Ge3Si2Sn in No. 119, +1% (001) biaxial strain | PBEsol | lattice constant a: 4.085 Å | lattice parameter c: 17.06 Å | D_calc: 4.583 g cm⁻³ | average distance from each atom to its closest neighbor: 2.461 Å | shortest bond length from Ge to its first coordination sphere: 2.432 Å | longest Ge–X distance (X = first-shell neighbor): 2.599 Å
AgBi2CoY2 in No. 160, +1% (0001) biaxial strain | PBEsol | lattice constant a: 4.691 Å | lattice parameter c: 22.52 Å | D_calc: 8.854 g cm⁻³ | average distance from each atom to its closest neighbor: 2.744 Å | shortest bond length from Ag to its first coordination sphere: 2.918 Å | longest Ag–X distance (X = first-shell neighbor): 2.970 Å
palladium diselenide in No. 205 | r2SCAN | lattice constant a: 6.237 Å | D_calc: 7.236 g cm⁻³ | average distance from each atom to its closest neighbor: 2.468 Å | shortest bond length from Pd to its first coordination sphere: 2.617 Å | longest Pd–X distance (X = first-shell neighbor): 2.617 Å; vs observed: PdSe2 (distorted pyrite-type orthorhombic, Pbca): density = 6.77 g/cm³
CaMgHfGe2 in Cmmm, -1% biaxial strain in the (001) plane | PBEsol | lattice constant a: 9.687 Å | b lattice parameter: 10.19 Å | lattice parameter c: 4.062 Å | D_calc: 6.432 g cm⁻³ | average distance from each atom to its closest neighbor: 2.695 Å | shortest bond length from Ca to its first coordination sphere: 2.904 Å
ordered Zr0.25Ti0.75Si in No. 6, under 2 GPa | LDA | lattice constant a: 5.001 Å | b lattice parameter: 3.619 Å | lattice parameter c: 6.516 Å | D_calc: 4.888 g cm⁻³ | average distance from each atom to its closest neighbor: 2.471 Å
N2ScTi in No. 156 | PBEsol | lattice constant a: 3.055 Å | lattice parameter c: 15.00 Å | D_calc: 4.965 g cm⁻³ | average distance from each atom to its closest neighbor: 2.146 Å
CoPdNi2 in C2/m, +1% uniaxial strain along [100] | PBE | lattice constant a: 8.563 Å | b lattice parameter: 2.599 Å | lattice parameter c: 4.464 Å | D_calc: 9.624 g cm⁻³ | average distance from each atom to its closest neighbor: 2.519 Å | shortest bond length from Co to its first coordination sphere: 2.522 Å
ReS2Te2Ti in No. 187, under 1 GPa | rev-vdW-DF2 | lattice constant a: 3.406 Å | lattice parameter c: 12.83 Å | D_calc: 7.128 g cm⁻³ | average distance from each atom to its closest neighbor: 2.584 Å | ⟨d⟩ from the Ti site to its 6 NNs: 2.743 Å
schiavinatoite (BNbO4) | PBE | lattice constant a: 6.291 Å | lattice parameter c: 5.505 Å | D_calc: 5.113 g cm⁻³ | average distance from each atom to its closest neighbor: 1.576 Å | shortest bond length from B to its first coordination sphere: 1.478 Å | longest B–X distance (X = first-shell neighbor): 1.478 Å; vs observed: a = 6.214, c = 5.476 Å (diffraction), density = 5.27 g/cm³ (zircon type, X-ray density)
GaGe2SbTe5 in No. 156 | rev-vdW-DF2 | lattice constant a: 4.195 Å | lattice parameter c: 16.77 Å | D_calc: 6.334 g cm⁻³ | average distance from each atom to its closest neighbor: 2.928 Å | shortest bond length from Sb to its first coordination sphere: 3.002 Å | longest Sb–X distance (X = first-shell neighbor): 3.186 Å
aluminum tantalate in No. 12, -3% (001) biaxial strain | PBEsol | lattice constant a: 11.80 Å | b lattice parameter: 3.672 Å | lattice parameter c: 6.571 Å | D_calc: 6.648 g cm⁻³ | average distance from each atom to its closest neighbor: 1.833 Å | shortest bond length from Ta to its first coordination sphere: 1.814 Å; vs observed: AlTaO4 (C2/m): a = 12.135, b = 3.776, c = 6.449 Å (database entry for the structure in Z. Anorg. Allg. Chem. 596, on the paper's own axes); unstrained AlTaO4 (alumotantite, Pbcn): density = 7.47 g/cm³
ordered As2S1.5Te1.5 in No. 71, under 2 GPa | LDA | lattice constant a: 4.069 Å | b lattice parameter: 5.558 Å | lattice parameter c: 18.78 Å | D_calc: 6.088 g cm⁻³ | average distance from each atom to its closest neighbor: 2.682 Å | average distance from the As site to the atoms in its nearest-neighbour shell: 2.724 Å